First-principles data

Calculations on PdClF in Pmn21 with r²SCAN yield a calculated smallest valence-to-conduction band separation at the same k-point of 0.77 eV.
With r²SCAN, we obtain for tetragonal Br4MgTl2 in I4/mmm an ε_elec from r2SCAN of 4.00.
With r2SCAN+U, we obtain for trigonal F12V5 in P3 a density of 3.75 g/cm^3 and a D(E_F) of 0.512 per eV per atom.
Calculations on K2S3 in Cmc21 with HSEsol yield a magnetic moment per atom of 0.0 Bohr magnetons per atom.
Calculations on hexagonal Cl3CoCs in P63/mmc with r2SCAN+U+rVV10 yield a maximum local magnetic moment of 2.67 μB, a magnetization of 0.00 T and a lowest energy among non-FM spin configurations, referenced to FM of -8 meV per magnetic atom. When it is measured, the ordered moment is 3.11 μB (for Co, extrapolated to 0 K, by neutron diffraction, on a single crystal).
Calculations on hexagonal NaSbZn in P63/mmc with HSEsol yield a magnetic moment per atom of 0.0 Bohr magnetons per atom.
With GGA-PBE, we obtain for monoclinic B8MoNb2 in C2/m a density of 5.85 g/cm^3, an atomization energy per atom of 6.90 eV per atom and a D(E_F) of 0.04 per eV per atom.
With r²SCAN, we obtain for rhombohedral AgCaF6Fe in R-3 a density of 3.79 g/cm^3, an energy relative to competing phases of 81 meV per atom and an atomization energy per atom of 4.42 eV per atom.